formula; space group; system; method; theoretical energy band gap [eV]; experimental value
Au2 Sn1; I4/mmm, no. 139; (101) surface plane, 6.8 Å film; SOGGA; 0.0; -
Ca2 Cu1 O3; Immm, no. 71; (100) surface plane, 4.8 Å film; HSEsol; 0.0; bulk Ca2 Cu1 O3 (Immm): band gap 1.7 eV (electron spectroscopy)
Bi2 Ni1 Ru1 Ti2; I-42d, no. 122; -; hybrid DFT (HSE06); 0.7; -
Au1 Ca5 Pd4; P4/mmm, no. 123; (110) surface plane, 9.9 Å film; hybrid DFT (HSE06); 0.0; -
AsSeCl; C2/m; -; HSE12; 1.8; -
Be1 Te2 Zn1; Cm, no. 8; (010) surface plane, 6.2 Å film; hybrid DFT (HSE06); 2.1; -
Bi1 S2 Sc1; -; film, in (010) orientation,, about 7 Å thick ({11-20} on the underlying hexagonal axes), with Lu for the outermost Sc; vdW-DF-cx; 0.0; -
Ir3 Rh1; I4/mmm, no. 139; (100) surface plane, 3.8 Å film; hybrid DFT (HSE06); 0.0; -
Li1 Na1 O4 Se1; I-4, no. 82; (100) surface plane, 5.3 Å film; HSEsol; 6.2; -
Ni1 Sr3; P6_322, no. 182; -; hybrid DFT (HSE06); 0.0; -
Co2 La6 Rh1; P-31m, no. 162; (11-20) surface plane, 7.0 Å film; HISS; 0.0; -
Ge1 Si5 V1 W2; Fmm2, no. 42; (010) surface plane, 6.8 Å film; hybrid DFT (HSE06); 0.0; -
Ca1 In2 Ni2; C2/m, no. 12; (010) surface plane, 9.9 Å film; HSE12s; 0.0; -
Co2 Mo1 Si3 Ti3; Amm2, no. 38; (010) surface plane, 5.4 Å film; PBEsol+SOC; 0.0; -
Au1 Ba2 Sr6; Fm-3m, no. 225; (111) surface plane, 14.1 Å film; HSE03; 0.0; -
Ge1 Mn1 Ni1; Cmcm, no. 63; -; DFT (PBEsol); 0.0; -